DFT results

Compound, Space group, Case, observed, Theory, Remark, Result
Ag7In, Pmmm, -, -, PBEsol, -, density of states within about 0.2 eV of the Fermi energy 0.263 states/eV per atom
Ti3Co2Au3, P-62m, -, -, r2SCAN-L, doubtful: it includes the strain energy of another functional's geometry, formation energy -0.37 eV atom⁻¹
Mn2Co2Al7, C2/m, "+2% biaxial strain in the (001) plane, other dimensions held", -, r²SCAN, -, density of states within about 0.4 eV of the Fermi energy 0.392 states/eV per atom; degree of spin polarisation around EF -27.54 %; highest spin moment of any atom 2.775 μ_B; energy relative to the unstrained structure 9.828 meV/atom; average of the two in-plane principal stresses (tension taken as positive) 5.578 GPa
Ba3HfMn2O9, P3m1, -, -, TASK, -, calculated direct band gap 1.687 eV
TiWSi4, P4/nmm, -, -, v2-sregTM, -, calculated bandgap energy 0.00 eV
MgPb3SnTe5, R3m, -, -, HSE06, -, calculated direct band gap 0.979 eV
PdNi2Ag2In, P3m1, -, -, SevenNet-l3i5 (machine-learned potential), -, min. optical phonon freq. at Γ (imag. as negative) 66.97 1/cm
AgCN, R3m, -0.5% biaxial strain in the (11-20) plane, -, LDA, doubtful: it relaxed to a cell whose proportions differ from the given one's by over 8%, hole conductivity effective mass (directional harmonic mean) 1.152 m0; energy relative to the unstrained structure 0.777 meV/atom; average of the two in-plane principal stresses (tension taken as positive) -1.458 GPa
MgHg5S6, C222, -, -, PBEsol, -, min. optical phonon freq. at Γ (imag. as negative) 23.52 1/cm
NiSeTe, P213, at 7.5 GPa, -, r²SCAN, -, volume per atom 18.1 Å³ per atom
Rb2TlBr3, Immm, on the lattice of K2TlBr3, -, LDA, -, calculated direct band gap 3.430 eV
cubic perovskite BaVO3, -, -1.5% uniaxial strain along [111], "unstrained BaVO3 (Pm-3m): a = 3.943 Å (295 K, Rietveld analysis of diffraction data)", PBEsol, -, a-axis lattice constant 3.888 Å; ρ 6.679 g/cm^3; mean distance to the closest neighbouring atom 2.101 Å; minimum first-shell distance around Ba 2.732 Å; d_max from Ba to its first coordination shell 2.766 Å; mean transverse normal strain 0.330 %
C11H17NO3, P1, -, -, r2SCAN+D3(BJ), doubtful, hole conductivity effective mass (directional harmonic mean) 4.774 m0
HgS, R3m, -, HgS (P3121): band gap = 2.1 eV (red form), B1WC, -, calculated bandgap energy 0.24 eV
In3Al3Sb2As4, P3m1, -, -, MACE-MPA-0 (machine-learned potential), -, Voigt–Reuss–Hill shear modulus 23.07 GPa; aggregate Young's modulus Y (VRH) 60.55 GPa; stiffness matrix element C11 90.83 GPa; stiffness matrix element C12 37.88 GPa; stiffness matrix element C13 32.16 GPa; stiffness matrix element C33 97.62 GPa
La2AlSi2, Immm, -, -, r2SCAN+SOC, -, density of states within about 0.2 eV of the Fermi energy 0.653 states/eV per atom